Simulation summary

Crystal, Space group, Case, expt., Theory, Remark, Result
KAg2PS4, "I-42m, tetragonal", -, -, r²SCAN, -, formation energy -0.60 eV per atom
silver pyrovanadate (Ag4V2O7), "Pbca, orthorhombic", -, -, PBEsol, it relaxed far from the starting structure, unit-cell parameter a 11.059 Å; b lattice parameter 14.171 Å; cell length c 18.625 Å
potassium lead chloride (KPb2Cl5), "P21/c, monoclinic", -, -, PBE0, it relaxed far from the starting structure, unit-cell parameter a 8.894 Å; b lattice parameter 8.121 Å; cell length c 12.657 Å; angle β between lattice vectors a and c 90.22 degrees
C15 TaCo2, -, -, -, r²SCAN+D4, -, spin magnetic moment of Co 1.51 μB
scheelite-type lead molybdate, -, -, static permittivity 34 (along a), HSEsol, -, εs 29.7
CuAs2O4, P42/mbc, -, -, PBE+D3, the highest of several in any direction, wavenumber of the LO mode at the zone centre 725 cm^-1
KInS2, C2/c, -, -, HSE06, -, calculated minimum direct band gap 3.22 eV
alpha-strontium metatantalate, -, using the r²SCAN-relaxed structure, band gap 4.4 eV (orthorhombic), evGW0, -, calculated minimum direct band gap 5.55 eV
barium zinc oxysulfide (BaZnOS), "Cmcm, orthorhombic", -, -, RPBE, -, formation energy -1.69 eV per atom
zirconium triselenide (ZrSe3), "P21/m, monoclinic", -, -, r²SCAN+D3, -, formation energy -1.25 eV per atom
C40 TaSi2, P6422, -, formation enthalpy -119.2 kJ/mol (hexagonal), "r²SCAN+rVV10, corrected for spin-orbit coupling", -, formation energy -0.48 eV per atom
Li2MoO3(TeO3), P21/c, on the r2SCAN structure, -, QSGW with the vertex, -, calculated minimum direct band gap 5.86 eV
cadmium telluromolybdate (CdMoTeO6), "P-421m, tetragonal", -, "a = 5.284, c = 9.059 Å (powder X-ray diffraction)", rVV10, -, unit-cell parameter a 5.346 Å; cell length c 9.104 Å
BaMn2P2, "I4/mmm, tetragonal", -, "a = 4.038, c = 13.065 Å (ThCr2Si2-type tetragonal, 300 K, powder XRD)", HSE06+D3, -, unit-cell parameter a 4.031 Å; cell length c 12.881 Å
erbium monosilicide (ErSi), "Cmcm, orthorhombic", -, volume 20.52 Å³/atom (diffraction), HSEsol, -, atomic volume 20.3 Å^3/atom
B1 yttrium antimonide, -, -, -, LAK, -, shear modulus (isotropic average) 37.0 GPa; Young's modulus of a randomly oriented polycrystal 91.6 GPa; isotropic Poisson's ratio 0.238; elastic stiffness coefficient c11 138 GPa; elastic stiffness coefficient c12 18.1 GPa; elastic stiffness coefficient c13 18.1 GPa
wurtzite zinc sulfide, "P63mc, hexagonal", -, "C33 140 GPa (single crystal, ultrasonic), C44 28.6 GPa, C66 32.4 GPa", PBE+D3, -, elastic stiffness coefficient c33 147 GPa; elastic stiffness coefficient c44 27.2 GPa; elastic stiffness coefficient c66 31.9 GPa
baghdadite (Ca3ZrSi2O9), -, -, -, r²SCAN0, -, formation energy -3.46 eV per atom
In6S7, P21/m, -, volume 22.86 Å³/atom (diffraction), revPBE, -, atomic volume 25.1 Å^3/atom
spinel zinc gallate, "Fd-3m, cubic", -, Young's modulus 227 GPa (polycrystal), vdW-DF2, -, shear modulus (isotropic average) 72.9 GPa; Young's modulus of a randomly oriented polycrystal 188 GPa; isotropic Poisson's ratio 0.289; elastic stiffness coefficient c11 207 GPa; elastic stiffness coefficient c12 119 GPa; elastic stiffness coefficient c13 119 GPa
KCN, Pmmn, -, "KCN (NaCl type, Fm-3m): bulk modulus 14.3 GPa", "HSE06, Reuss's bound, as under hydrostatic pressure", -, bulk elastic modulus 16 GPa
rutile FeF2, P42/mnm, -, -, PBE0, -, calculated band gap Eg 4.37 eV
bismuth tantalate (BiTaO4), "Pnna, orthorhombic", -, volume 13.72 Å³/atom (diffraction), AM05, -, atomic volume 13.9 Å^3/atom
indium(III) bromide (InBr3), "C2/m, monoclinic", -, "a = 6.646, b = 11.641, c = 6.633 Å (diffraction, on the paper's own axes)", B3LYP, it relaxed far from the starting structure, unit-cell parameter a 7.005 Å; b lattice parameter 12.132 Å; cell length c 10.850 Å; angle β between lattice vectors a and c 101.08 degrees
sodalite-type Ca4Al6WO16, "I-43m, cubic", -, Ca4Al6WO16 (sodalite type): bulk modulus 59 GPa, PBE, -, bulk elastic modulus 82 GPa
trogtalite (cobalt diselenide), -, -, -, revTPSS, -, spin magnetic moment of Co 0.87 μB
copper indium telluride (CuInTe2), "I-42d, tetragonal", -, "a = 6.179, c = 12.36 Å", LDA, -, unit-cell parameter a 6.114 Å; cell length c 12.246 Å
divanadium carbide (V2C), "Pbcn, orthorhombic", -, "a = 4.567, b = 5.744, c = 5.026 Å (diffraction, on the paper's own axes)", vdW-DF3-opt2, -, unit-cell parameter a 4.516 Å; b lattice parameter 5.713 Å; cell length c 5.003 Å
ilmenite-type sodium bismuthate, -, -, -, LDA, -, formation energy -1.41 eV per atom
K3B6O10Br, R3m, -, -, r²SCAN, -, formation energy -2.53 eV per atom
La4FeSb2S10, Pbcm, -, "a = 15.066, b = 7.59, c = 13.341 Å (293 K, diffraction, on the paper's own axes)", HSE06+D3, -, unit-cell parameter a 14.798 Å; b lattice parameter 7.482 Å; cell length c 13.141 Å
Rb2Cu2TiS4, P42/mcm, -, -, LAK, -, formation energy -1.27 eV per atom